Q: What does PET-MAD-S 1.6 (machine-learned potential) give for Sn5ZnSe6 (R3)?
A: The lowest optical phonon at the zone centre (negative if imaginary) is -58.16 cm⁻¹.

Task: estimate the PBE result for IrWO5 (Amm2).
Answer: density 8.091 g/cm³, mean distance to the nearest neighbour 1.906 Å, lattice constant a 3.794 Å, lattice constant b 3.958 Å, lattice constant c 12.46 Å and mean distance from the Ir site to its 6 nearest neighbours 1.981 Å

Q: What does PBEsol give for Mg3Si2GeN6 (P31m)?
A: The mean electron mass is 0.25 m_e.

Task: estimate the GW (G0W0@PBE) result for stannic oxide (P4_2/nmc).
Answer: calculated smallest direct gap 2.156 eV
As measured, SnO2 (P42/mnm) has a band gap of 3.7 eV (n-type).

Task: estimate the PBE+D3(BJ) result for zinc pyroarsenate (C2/m) (-1.2% isotropic strain within the (010) plane).
Answer: mean electron mass 0.27 m_e

Q: What does PET-OMAD-S (machine-learned potential) give for Co3NiSi8 (R-3m) (-3% [1-100] uniaxial strain)?
A: The energy relative to the unstrained cell is 8.025 meV/atom and the uniaxial stress, positive in tension is -6.624 GPa.

Task: estimate the PBEsol result for ScGaAl2N4 (Cm) (-4.5% uniaxial strain along [010], other dimensions held).
Answer: mean distance to the nearest neighbour 1.896 Å, shortest distance from Sc to its first shell of neighbours 1.989 Å and longest distance from Sc to its first shell of neighbours 2.062 Å

Q: What does PET-MAD-S 1.6 (machine-learned potential) give for B2 NiAl (Pm-3m) (-0.75% biaxial strain in the (111) plane)?
A: The volume is 11.6 Å³/atom.
As measured, unstrained NiAl (Pm-3m) has a volume of 11.96 Å³/atom (diffraction).

Task: estimate the PBE result for orthorhombic zinc germanium nitride (Pna2_1).
Answer: lattice constant a 5.518 Å, lattice constant b 6.499 Å, lattice constant c 5.254 Å, density 5.853 g/cm³, mean distance to the nearest neighbour 1.924 Å and shortest distance from N to its first shell of neighbours 1.881 Å
When it is measured, a = 5.45 Å (powder, neutron diffraction, on the paper's own axes).

Q: What does PBE give for rutile tungsten dioxide?
A: The volume is 11.3 Å³/atom.
In experiments on WO2 (P21/c), the volume is 11.09 Å³/atom (diffraction).

Q: What does PBEsol give for KSnS2 (R-3m)?
A: The volume is 24.8 Å³/atom.
Experimentally, it has a volume of 24.89 Å³/atom (diffraction).

Q: What does PBE give for face-centered cubic tantalum metal?
A: The volume is 18.8 Å³/atom.
As measured, Ta (P-421m) has a volume of 18.44 Å³/atom (295 K, diffraction).

Q: What does SevenNet-l3i5 (machine-learned potential) give for MgPb3ZnTe5 (Cm)?
A: The volume is 33.7 Å³/atom.

Task: estimate the SevenNet-0 (machine-learned potential) result for VFeNi6 (Cmmm).
Answer: energy of formation -0.13 eV/atom

Task: estimate the PET-MAD-S 1.6 (machine-learned potential) result for lithium indium oxide (I4_1/amd).
Answer: volume 10.9 Å³/atom

Q: What does MACE-MPA-0 (machine-learned potential) give for CsH2SbO4 (P2_1)?
A: The volume is 18.7 Å³/atom.